At the PBEsol level, Pb2ZrTiO6 (space group P4mm) shows a V/N of 13.5 Å³/atom.
According to r2SCAN+rVV10, PdMoS4 (space group Imma) has a V/N of 19.4 Å³/atom.
At the PBE level, Pb2SSe (space group R-3m) shows a V/N of 28.9 Å³/atom.
According to LDA, Ruddlesden-Popper Ba2ZrS4 (+0.5% equibiaxial strain in (001)) has a V/N of 26.7 Å³/atom.
According to LDA, MgSnN2 (space group P3m1) (20 GPa) has a V/N of 12.1 Å³/atom.
At the PBE level, K2MoO4 (space group Fd-3m) shows a V/N of 18.2 Å³/atom. Experiment gives K2MoO4 (C2/m) a volume of 18.21 Å³/atom (diffraction).
According to r²SCAN, HfTiO4 (space group Pmmm) (uniaxial strain ε = -1.5% along [010]) has a V/N of 11.4 Å³/atom.
According to GFN1-xTB (tight binding), SnGe (space group F222) has a V/N of 20.4 Å³/atom.
According to MEAM (force field), VPt3 (space group Pm-3m) has a V/N of 14.4 Å³/atom. In the lab, it shows a volume of 14.59 Å³/atom (diffraction).
At the PBEsol level, GeSi7 (space group Amm2) (-1% equibiaxial strain in (100)) shows a V/N of 20.2 Å³/atom.
According to optB88-vdW, ZrTiS4 (space group P-3m1) has a V/N of 21.0 Å³/atom.
At the SevenNet-0 (machine-learned potential) level, LiBiO3 (space group R-3c) shows a V/N of 12.7 Å³/atom.
According to PBEsol, GeSn2N4 (space group Pm) has a V/N of 14.8 Å³/atom.
According to GFN1-xTB (tight binding), W3NbS8 (space group P-6m2) has a V/N of 16.9 Å³/atom.
According to MEAM (force field), osbornite (TiN) (-0.75% equibiaxial strain in (001)) has a V/N of 9.5 Å³/atom. Measurements on unstrained TiN (Fm-3m) find a volume of 9.51 Å³/atom (diffraction).
According to PET-OMat-S (machine-learned potential), MgCd5S6 (space group P31m) (uniaxial strain ε = +1% along [0001]) has a V/N of 25.7 Å³/atom.